Q: What does PBE give for ordered MoSe₀.₅Te₁.₅ (space group P3m1) (+1.5% (0001) biaxial strain, out-of-plane dimension fixed) (remark: doubtful)?
A: The CBM effective mass is 0.54 m_0.

Q: What does AM05 give for Co₃Fe (space group P4/mmm) ((100)-plane biaxial strain: -1%)?
A: The net magnetic moment μ is 1.9 Bohr magnetons per atom.

Q: What does PBEsol give for AlGaS₃ (space group Cm)?
A: The volume is 19 Å3/atom.

Q: What does PET-MAD-S 1.6 (machine-learned potential) give for Si5C3 (space group Pm) (+1% uniaxial strain along [100])?
A: The strain energy E_s is 1.044 meV per atom and the σ_uniaxial (tensile > 0) is 2.804 GPa.

Task: estimate the RPBE result for WC-type VN (space group P-6m2) (remark: doubtful: it includes the strain energy of another functional's geometry).
Answer: structural energy difference relative to the P63/mmc form -68.84 meV per atom

Q: What does PET-OMat-S (machine-learned potential) give for VInLi₄O₆ (space group Cm) ((001)-plane biaxial strain: -1%)?
A: The volume is 12 Å3/atom.

Task: estimate the LDA result for IrWO₄ (space group Cmmm) (-1.6% strain applied along the [010] axis).
Answer: computed bandgap energy 0.0 eV

Task: estimate the PBEsol result for MnKSe₂ (space group R3m) (remark: not the ground state).
Answer: DOS near E_F (about ±0.2 eV) 0.500 states/eV per atom, average v_F 2.135 10⁵ m/s, DOS spin polarization near E_F 95.88 % and largest local magnetic moment (spin contribution) 3.758 Bohr magnetons

Q: What does Stillinger-Weber (force field) give for ordered Cd₀.₅Zn₀.₅Se (space group R3m) (+3% (0001) biaxial strain, out-of-plane dimension fixed)?
A: The strain energy E_s is 20.95 meV per atom and the average in-plane stress (tensile positive) is 4.229 GPa.

Q: What does PBEsol give for α-TeO₂ (-3.6% strain applied along the [110] axis)?
A: The volume is 14 Å3/atom.
When unstrained TeO2 (P41212) is measured, the volume is 14.70 Å³/atom (diffraction).

Q: What does MACE-MPA-0 (machine-learned potential) give for Zn₄ZrSrSb₄ (space group P2/m) (remark: doubtful: it relaxed to a cell whose proportions differ from the given one's by over 8%)?
A: The formation energy from the elements is -0.3 eV/atom.

Q: What does PBE give for La₂O₃ (space group P6/mmm) ((0001)-plane biaxial strain: +2%)?
A: The strain energy E_s is 9.806 meV per atom and the average in-plane stress (tensile positive) is 3.281 GPa.

Q: What does PBEsol give for α-AlLiO₂ ((0001)-plane biaxial strain: -0.5%)?
A: The volume is 8 Å3/atom.
As measured, unstrained AlLiO2 (P41212) has a volume of 10.43 Å³/atom (345 K, diffraction).

Q: What does PBE give for In₂KCP (space group P4mm) ((110)-plane biaxial strain: -1.5%)?
A: The strain energy E_s is 3.013 meV per atom and the average in-plane stress (tensile positive) is -1.202 GPa.

Q: What does MACE-MPA-0 (machine-learned potential) give for VMg₁₄Na (space group P-6m2) ((0001)-plane biaxial strain: -0.8%)?
A: The volume is 23 Å3/atom.

Task: estimate the PBEsol result for alpha-cristobalite SiO₂ (space group P4₁2₁2) (+2% (100) biaxial strain, out-of-plane dimension fixed).
Answer: computed minimum direct band gap 5.524 eV
In experiments on unstrained SiO2 (P42/mnm), the optical gap is 8.75 eV (single crystal, 290 K, optical absorption threshold).

Q: What does PBEsol give for ZnO (space group P4₂/mnm) ((001)-plane biaxial strain: +1%) (remark: doubtful)?
A: The static k value is 10.
Experiment gives unstrained ZnO (P63mc) a static permittivity of 8.5 (300 K).

Q: What does PBE+U give for In₂NiO₄ (space group C2)?
A: The net magnetic moment μ is 0.0 Bohr magnetons per atom.

Q: What does MACE-MPA-0 (machine-learned potential) give for ordered Ta₀.₅Nb₀.₅O₂ (space group P-42₁m)?
A: The elastic tensor component C44 is 69.15 GPa, the isotropic Poisson ratio (VRH) is 0.366, the longitudinal wave velocity of the polycrystalline aggregate is 6.710 km s⁻¹, the transverse sound velocity v_t of the polycrystalline aggregate is 3.087 km s⁻¹ and the Debye characteristic temperature from elastic data is 450.8 K.

Task: estimate the PBE+D3(BJ) result for ordered WS₁.₅Se₀.₅ (space group P3m1).
Answer: volume 18 Å3/atom

Task: estimate the optB88-vdW result for pyrite IrS₂ (remark: doubtful: it includes the strain energy of another functional's geometry).
Answer: structural energy difference relative to the Pnma form 98.50 meV per atom

Task: estimate the vdW-DF result for Cu₅Ir (space group C2/m).
Answer: volume 13 Å3/atom

Q: What does HSE06@PBE give for 2H-MoTe₂ (space group P6₃/mmc) (+1.2% strain applied along the [1-100] axis)?
A: The computed minimum direct band gap is 1.349 eV.
In the lab, unstrained MoTe2 (P63/mmc) shows a smallest direct gap of 1.06 eV (spectroscopic ellipsometry).

Q: What does PBEsol give for CdSbS₂Br (space group C2/m) (-3% strain applied along the [100] axis)?
A: The volume is 24 Å3/atom.
When unstrained CdSbS2Br (C2/m) is measured, the volume is 24.56 Å³/atom (293 K, diffraction).